Dy2NiSi2 (space group C2/m) by DFT-r2SCAN (remark: 4f moments left out; the magnetic order is undecided) -> highest magnetic moment on any atom 0.16 Bohr magnetons, net magnetization 0.08 T, absolute value of the spin polarization at E_F 38 %
Mg6VO8 (space group Fm-3m) by r²SCAN+U (remark: the magnetic order is undecided) -> highest magnetic moment on any atom 0.80 Bohr magnetons, net magnetization 0.08 T, FM stabilisation energy against the most favourable competing order 0.0 meV per magnetic atom
MgNiP4O12 (space group C2/c) by r²SCAN+U -> highest magnetic moment on any atom 1.74 Bohr magnetons, net magnetization 0.00 T, FM stabilisation energy against the most favourable competing order -2 meV per magnetic atom
ScCo2Sn2 (space group Pmmn) by DFT-r2SCAN -> highest magnetic moment on any atom 1.28 Bohr magnetons, net magnetization 0.00 T, absolute value of the spin polarization at E_F 0.00 %, FM stabilisation energy against the most favourable competing order -10 meV per magnetic atom
Cu4MnSe4 (space group P-43m) by DFT-r2SCAN -> highest magnetic moment on any atom 3.77 Bohr magnetons, net magnetization 0.00 T, absolute value of the spin polarization at E_F 0.00 %, FM stabilisation energy against the most favourable competing order -9 meV per magnetic atom
Y2Co15Al2 (space group R-3m) by DFT-r2SCAN -> highest magnetic moment on any atom 1.83 Bohr magnetons, net magnetization 1.12 T, absolute value of the spin polarization at E_F 46 %, FM stabilisation energy against the most favourable competing order 133 meV per magnetic atom
Hf3Ga2N (space group P4132) by DFT-r2SCAN (remark: the magnetic order is undecided) -> highest magnetic moment on any atom 0.05 Bohr magnetons, net magnetization 0.06 T, absolute value of the spin polarization at E_F 33 %, FM stabilisation energy against the most favourable competing order 2 meV per magnetic atom
SrLa2Mn6Ge6 (space group I4/mmm) by DFT-r2SCAN -> highest magnetic moment on any atom 3.74 Bohr magnetons, net magnetization 0.00 T, absolute value of the spin polarization at E_F 0.00 %, FM stabilisation energy against the most favourable competing order -124 meV per magnetic atom
ZrSb (space group Cmcm) by DFT-r2SCAN (remark: the magnetic order is undecided) -> highest magnetic moment on any atom 0.08 Bohr magnetons, net magnetization 0.03 T, absolute value of the spin polarization at E_F 28 %, FM stabilisation energy against the most favourable competing order 0.0 meV per magnetic atom
In3CrF6 (space group R-3) by DFT-r2SCAN (remark: the magnetic order is undecided) -> highest magnetic moment on any atom 2.42 Bohr magnetons, net magnetization 0.21 T, FM stabilisation energy against the most favourable competing order 0.0 meV per magnetic atom
Zn2CoTeO6 (space group C2/c) by r²SCAN+U (remark: the magnetic order is undecided) -> highest magnetic moment on any atom 2.60 Bohr magnetons, net magnetization 0.00 T, FM stabilisation energy against the most favourable competing order 0.0 meV per magnetic atom
ScMnGe (space group P-62m) by r²SCAN+rVV10 -> highest magnetic moment on any atom 3.52 Bohr magnetons, net magnetization 0.00 T, absolute value of the spin polarization at E_F 0.00 %, FM stabilisation energy against the most favourable competing order -57 meV per magnetic atom
Y3ScO (space group Pm-3m) by DFT-r2SCAN -> highest magnetic moment on any atom 0.84 Bohr magnetons, net magnetization 0.00 T, absolute value of the spin polarization at E_F 0.00 %, FM stabilisation energy against the most favourable competing order -62 meV per magnetic atom
KNiSbO4 (space group C2) by r²SCAN+U -> highest magnetic moment on any atom 1.69 Bohr magnetons, net magnetization 0.00 T, FM stabilisation energy against the most favourable competing order -2 meV per magnetic atom
CuV(PO4)2 (space group P21/m) by r²SCAN+U -> highest magnetic moment on any atom 0.84 Bohr magnetons, net magnetization 0.00 T, FM stabilisation energy against the most favourable competing order -5 meV per magnetic atom
InV2O5 (space group Cmcm) by DFT-r2SCAN (remark: the magnetic order is undecided) -> highest magnetic moment on any atom 1.14 Bohr magnetons, net magnetization 0.36 T, absolute value of the spin polarization at E_F 100 %, FM stabilisation energy against the most favourable competing order 3 meV per magnetic atom
La2N (space group R-3m) by DFT-r2SCAN -> highest magnetic moment on any atom 0.09 Bohr magnetons, net magnetization 0.11 T, absolute value of the spin polarization at E_F 28 %
La2NiOsO6 (space group R-3) by DFT-r2SCAN -> highest magnetic moment on any atom 1.59 Bohr magnetons, net magnetization 0.00 T, FM stabilisation energy against the most favourable competing order -41 meV per magnetic atom
LaY2Ni (space group Pnma) by DFT-r2SCAN -> highest magnetic moment on any atom 0.09 Bohr magnetons, net magnetization 0.10 T, absolute value of the spin polarization at E_F 44 %, FM stabilisation energy against the most favourable competing order 12 meV per magnetic atom
Ti2NbSb (space group P4/mmm) by DFT-r2SCAN (remark: the magnetic order is undecided) -> highest magnetic moment on any atom 0.10 Bohr magnetons, net magnetization 0.04 T, absolute value of the spin polarization at E_F 21 %, FM stabilisation energy against the most favourable competing order 1 meV per magnetic atom
CoSbTe (space group P2/m) by r²SCAN+rVV10 -> highest magnetic moment on any atom 0.54 Bohr magnetons, net magnetization 0.04 T, absolute value of the spin polarization at E_F 48 %, FM stabilisation energy against the most favourable competing order 11 meV per magnetic atom
Ti3Zn (space group Pm-3m) by DFT-r2SCAN -> highest magnetic moment on any atom 0.61 Bohr magnetons, net magnetization 0.00 T, absolute value of the spin polarization at E_F 0.00 %, FM stabilisation energy against the most favourable competing order -14 meV per magnetic atom
Pd4Zn (space group R-3m) by DFT-r2SCAN (remark: the magnetic order is undecided) -> highest magnetic moment on any atom 0.29 Bohr magnetons, net magnetization 0.00 T, absolute value of the spin polarization at E_F 0.00 %, FM stabilisation energy against the most favourable competing order 0.0 meV per magnetic atom
MnPd12Bi3 (space group P4/mmm) by DFT-r2SCAN (remark: the magnetic order is undecided) -> highest magnetic moment on any atom 4.28 Bohr magnetons, net magnetization 0.00 T, absolute value of the spin polarization at E_F 0.00 %, FM stabilisation energy against the most favourable competing order -1 meV per magnetic atom
orthorhombic LaFeO3 (space group Pnma) by DFT-r2SCAN -> highest magnetic moment on any atom 3.80 Bohr magnetons, net magnetization 0.00 T, FM stabilisation energy against the most favourable competing order -311 meV per magnetic atom [measured: ordered moment = 4.4 μB (orthorhombic perovskite, for Fe, neutron diffraction), saturation magnetisation = 0.00829 T (orthoferrite (perovskite), 298 K, weak net moment of canted antiferromagnet)]
Mg3Zr3N (space group Fd-3m) by DFT-r2SCAN (remark: the magnetic order is undecided) -> highest magnetic moment on any atom 0.11 Bohr magnetons, net magnetization 0.09 T, absolute value of the spin polarization at E_F 17 %
CrVO4 (space group C2/m) by r²SCAN+U -> highest magnetic moment on any atom 2.32 Bohr magnetons, net magnetization 0.51 T, FM stabilisation energy against the most favourable competing order 4 meV per magnetic atom [measured: CrVO4 (CrVO4 type, Cmcm): ordered moment = 2.1 μB (for Cr, neutron diffraction)]
CoPd (space group Cmcm) by DFT-r2SCAN -> highest magnetic moment on any atom 2.20 Bohr magnetons, net magnetization 1.06 T, absolute value of the spin polarization at E_F 60 %, FM stabilisation energy against the most favourable competing order 57 meV per magnetic atom [measured: CoPd (alloy, Fm-3m): saturation moment per atom = 1.165 μB (magnetic induction); CoPd (phase not stated): ordered moment = 2 μB (for Co, neutron diffraction)]
Hf3Ir (space group I-42m) by DFT-r2SCAN (remark: the magnetic order is undecided) -> highest magnetic moment on any atom 0.09 Bohr magnetons, net magnetization 0.03 T, absolute value of the spin polarization at E_F 6 %, FM stabilisation energy against the most favourable competing order 3 meV per magnetic atom
V5Te8 (space group C2/m) by DFT-r2SCAN -> highest magnetic moment on any atom 2.01 Bohr magnetons, net magnetization 0.32 T, absolute value of the spin polarization at E_F 79 %, FM stabilisation energy against the most favourable competing order 16 meV per magnetic atom
Y6C3Te2 (space group R-3m) by DFT-r2SCAN (remark: the magnetic order is undecided) -> highest magnetic moment on any atom 0.02 Bohr magnetons, net magnetization 0.02 T, absolute value of the spin polarization at E_F 10 %
MgFeCrO4 (space group P4122) by r²SCAN+U -> highest magnetic moment on any atom 3.79 Bohr magnetons, net magnetization 0.32 T, FM stabilisation energy against the most favourable competing order -122 meV per magnetic atom